| crystal | space group | system | theory | remark | result | experiment |
|---|---|---|---|---|---|---|
| Ca2SrZr3O9 | P4/mmm | - | PBEsol | doubtful: it includes the strain energy of another functional's geometry | formation energy per atom -3.3 eV per atom | - |
| Hf1 S4 V1 | - | 2D sheet | PBEsol | - | DOS within ~0.2 eV of EF 0.468 states/eV per atom; spin polarization around the Fermi energy 80.15 %; maximum site-projected spin moment 0.962 Bohr magnetons | - |
| C2 Hf1 Si1 | R3m | +2.25% biaxial strain in the (0001) plane | PET-OMat-S (machine-learned potential) | - | average volume per atom 14 Å3/atom | - |
| alpha-LiAlO2 | R-3m | - | SevenNet-l3i5 (machine-learned potential) | - | bulk modulus 141 GPa | - |
| Gd2 Ge3 Ir1 | P63/mmc | - | PBE+U | - | net spin moment 0.0 μ_B/atom | - |
| Ge1 O6 Si1 Ti1 | P2 | -1% uniaxial strain along [010] | PBEsol | - | electron effective mass 2.83 m_e | - |
| B6 N5 P1 | Cm | -2.4% biaxial strain in the (001) plane | HSE06@PBE | - | computed VBM–CBM gap 1.7 eV | - |
| Co2 Rh1 Ru1 | P4/mmm | - | r2SCAN | doubtful: it includes the strain energy of another functional's geometry | formation energy per atom 0.2 eV per atom | - |
| antiperovskite Mn3GaC | - | - | SevenNet-l3i5 (machine-learned potential) | - | formation energy per atom -0.2 eV per atom | - |
| As1 Ga1 | - | - | GFN1-xTB (tight binding) | - | theoretical Vickers hardness (Hv, empirical model) 4.364 GPa; longitudinal wave speed cL in a polycrystal 4.355 km s⁻¹; shear sound speed (polycrystalline) 2.408 km s⁻¹; θD^el 276.6 K | Knoop hardness = 750 kgf/mm², or 7.35 GPa (300 K), longitudinal speed of sound = 5.24 km/s, transverse speed of sound = 3.35 km/s (single crystal, 300 K, piezoelectrically active shear mode), Debye temperature = 344 K (cubic) |
| Ge1 I3 Tl1 | Pm-3m | - | PBEsol | - | longitudinal wave speed cL in a polycrystal 2.613 km s⁻¹; shear sound speed (polycrystalline) 1.453 km s⁻¹; θD^el 143.8 K | - |
| Ba3 Hf2 O9 Zr1 | P4/mmm | - | PW91 | - | computed VBM–CBM gap 3.4 eV | - |
| Al2 As3 Ga1 | P3m1 | +1.6% uniaxial strain along [1-100], other dimensions held | PET-OMAD-S+D3(BJ) (machine-learned potential) | - | E_strained − E_unstrained 2.184 meV/atom; longitudinal stress in uniaxial tension (+) or compression (−) 1.974 GPa | - |
| Nb2CSi | Pmmn | - | MACE-MPA-0 (machine-learned potential) | - | formation energy per atom -0.4 eV per atom | - |
| Pt3IrGe2Si2 | Pm | - | PBEsol | - | mass density 13.31 g/cm³; average nearest-neighbor distance 2.440 Å; a-axis lattice constant 5.588 Å; b 3.627 Å; cell parameter along the c axis 6.027 Å; angle β between the conventional lattice vectors a and c 90.31 ° | - |
| Co1 Ge2 Pd5 Si1 | Pm | - | MACE-MPA-0 (machine-learned potential) | without LO-TO splitting | ω_max(Γ) 333 cm⁻¹ | - |
| Al4 C2 Ge1 | R3m | - | r2SCAN | - | average volume per atom 14 Å3/atom | - |
| B2 N3 Sc1 | Fmm2 | - | r²SCAN+rVV10 | - | hole effective mass (harmonic mean over directions) 1.149 m_e | - |
| Ge1 Mg1 O3 | Cm | +1% uniaxial strain along [100], other dimensions held | PBEsol | - | E_strained − E_unstrained 0.362 meV/atom; longitudinal stress in uniaxial tension (+) or compression (−) 1.526 GPa | - |
| α-NaH2N | - | +1.5% uniaxial strain along [001] | PET-OMAD-S (machine-learned potential) | - | average volume per atom 12 Å3/atom | unstrained NaH2N (Fddd): volume = 11.79 Å³/atom (diffraction) |
| wurtzite ZnS | P63mc | - | PBE0@PBE | - | computed VBM–CBM gap 4.0 eV | band gap = 3.91 eV (2H, 2 K, gap at Gamma) |
| Ba1 Ca1 Hf2 O6 | P4/mmm | - | PBEsol | - | a-axis lattice constant 5.813 Å; cell parameter along the c axis 4.105 Å; mass density 7.546 g/cm³; average nearest-neighbor distance 2.222 Å | - |
| Al1 Bi2 O6 Sc1 | R3 | +2% biaxial strain in the (0001) plane | PBEsol | doubtful | hole effective mass (harmonic mean over directions) 2.396 m_e | - |
| cubic perovskite BaTiO3 | - | -3.6% uniaxial strain along [111], other dimensions held | PET-OMAD-S (machine-learned potential) | - | E_strained − E_unstrained 18.16 meV/atom; longitudinal stress in uniaxial tension (+) or compression (−) -13.30 GPa | - |
| N1 Sc1 | Fm-3m | on the lattice of InN | AM05+SOC | doubtful: the gap is so narrow that the bands may be crossed or inverted | computed lowest direct bandgap 0.976 eV | unstrained N1 Sc1 (rock-salt, Fm-3m): smallest direct gap = 2.1 eV |
| Ca3GeS | Pnma | - | MACE-MPA-0 (machine-learned potential) | - | minimum optical phonon frequency ω_min at the Γ point (imaginary modes negative) 52.00 cm⁻¹ | - |
| Al1 N2 Y1 | P4/mmm | - | PBEsol | - | mass density 5.003 g/cm³; average nearest-neighbor distance 2.277 Å; a-axis lattice constant 3.239 Å; cell parameter along the c axis 4.553 Å; mean distance between the yttrium site and the 6 closest atoms 2.286 Å | - |
| As5 Ga6 Sb1 | P3m1 | - | GFN1-xTB (tight binding) | - | bulk modulus 56 GPa | - |
| rock salt HfN | Fm-3m | - | optB88-vdW | - | C44 109.8 GPa; Poisson's ratio (Hill) 0.266; longitudinal wave speed cL in a polycrystal 5.882 km s⁻¹; shear sound speed (polycrystalline) 3.320 km s⁻¹; θD^el 486.9 K | C44 = 150 GPa (295 K, neutron scattering), Poisson's ratio = 0.25 (cubic), Debye temperature = 421 K (B1, calorimetric, computed per mole of metal atoms only, low-temperature specific heat) |
| N2 V1 W1 | Pmm2 | - | SCAN | - | formation energy per atom -0.8 eV per atom | - |
| Co1 Cu3 Ni2 Sn2 | Pm | - | PBE | doubtful: it includes the strain energy of another functional's geometry | formation energy per atom 0.0 eV per atom | - |
| Cs2Zn3ZrF12 | R-3m | - | r2SCAN | - | formation energy per atom -3.1 eV per atom | - |